Calculated properties

Task: estimate the DFT-HSE06 result for Ba substituting for Ca (4-fold site) in Ca4PdN2 in Cmcm (1 in 16).
Answer: theoretical largest spacing between adjacent energy levels near the Fermi level 0.776 eV and theoretical occupied-unoccupied gap 0.776 eV

Q: What does DFT-HSE06 give for the Zn_In defect (site 3 of 5) in ordered In0.625Ga0.375N in Pm (sublattice concentration 1/10)?
A: The theoretical largest spacing between adjacent energy levels near the Fermi level is 1.158 eV and the theoretical occupied-unoccupied gap is 0.000 eV.

Q: What does DFT-HSE06 give for chalcopyrite CdSiP2?
A: The theoretical largest spacing between adjacent energy levels near the Fermi level is 2.044 eV and the theoretical occupied-unoccupied gap is 2.044 eV.
In experiments on CdSiP2 (I-42d), the band gap is 2.2 eV (chalcopyrite, 298 K).

Task: estimate the r2SCAN+SOC result for a neutral Zn interstitial in Hg3ZnS4 in P-43m (32-atom cell).
Answer: theoretical largest spacing between adjacent energy levels near the Fermi level 0.693 eV and theoretical occupied-unoccupied gap 0.693 eV

Task: estimate the DFT-HSE06 result for the F_O defect (next to 2 Sn and 2 Zn) in SnHfZn4O8 in P2/m (sublattice concentration 1/16).
Answer: theoretical largest spacing between adjacent energy levels near the Fermi level 2.679 eV and theoretical occupied-unoccupied gap 0.000 eV

Task: estimate the MGGAC result for the Pd_Ga defect in β-GaSe in P6_3/mmc (sublattice concentration 1/16) (remark: doubtful: the moment doesn't fit the electron count, so bands are partly filled on this k-mesh).
Answer: theoretical largest spacing between adjacent energy levels near the Fermi level 0.982 eV and theoretical occupied-unoccupied gap 0.000 eV
Experimentally, undoped GaSe (P63/mmc) has a band gap of 2.0 eV.

Task: estimate the r2SCAN+SOC result for the Li_i× defect in AlGa3P2Sb2 in Amm2 (32 atoms/cell).
Answer: theoretical largest spacing between adjacent energy levels near the Fermi level 0.390 eV and theoretical occupied-unoccupied gap 0.000 eV

Q: What does SOGGA give for the Hg_Al defect in AlCsF4 in P-62m (sublattice concentration 1/6)?
A: The theoretical largest spacing between adjacent energy levels near the Fermi level is 4.277 eV and the theoretical occupied-unoccupied gap is 0.369 eV.

Task: estimate the DD-PBE0 result for the Cu_Sn× defect in GaSn2CuO4 in C2/m (32 atoms/cell).
Answer: theoretical largest spacing between adjacent energy levels near the Fermi level 0.928 eV, theoretical occupied-unoccupied gap 0.780 eV, net μ_spin per cell 1 μB and maximum site-projected spin moment 0.620 μB

Q: What does DFT-HSE06 give for the As_Sb× defect in AlGa6As5Sb2 in I-4m2 (28 atoms/cell)?
A: The theoretical largest spacing between adjacent energy levels near the Fermi level is 1.046 eV and the theoretical occupied-unoccupied gap is 1.046 eV.

Q: What does DFT-HSE06 give for the Hg_Cu defect in delafossite CuYO2 in R-3m (sublattice concentration 1/7)?
A: The theoretical largest spacing between adjacent energy levels near the Fermi level is 1.139 eV, the theoretical occupied-unoccupied gap is 1.012 eV, the net μ_spin per cell is 1 μB and the maximum site-projected spin moment is 0.205 μB.
Experimentally, undoped CuYO2 (phase not stated) has an optical gap of 3.5 eV.

Q: What does DFT-HSE06 give for VInO4-I?
A: The theoretical largest spacing between adjacent energy levels near the Fermi level is 4.674 eV and the theoretical occupied-unoccupied gap is 4.674 eV.

Q: What does r2SCAN+D3(BJ) give for the V_S× defect (site 2 of 6) in Sn3HfS6Se2 in P3m1 (36 atoms/cell)?
A: The theoretical largest spacing between adjacent energy levels near the Fermi level is 0.810 eV and the theoretical occupied-unoccupied gap is 0.810 eV.

Q: What does r2SCAN0 give for Sr3IrO6 in P21/c (remark: not the ground state)?
A: The theoretical largest spacing between adjacent energy levels near the Fermi level is 2.854 eV, the theoretical occupied-unoccupied gap is 2.854 eV and the maximum site-projected spin moment is 1.521 μB.

Task: estimate the DFT-HSE06 result for Sn5Si7 in Pmm2.
Answer: theoretical largest spacing between adjacent energy levels near the Fermi level 0.359 eV and theoretical occupied-unoccupied gap 0.359 eV

Task: estimate the DFT-HSE06 result for the Mg_Al defect (site 4 of 4) in Al4Ga4AsSb7 in Cm (sublattice concentration 1/12).
Answer: theoretical largest spacing between adjacent energy levels near the Fermi level 0.935 eV and theoretical occupied-unoccupied gap 0.000 eV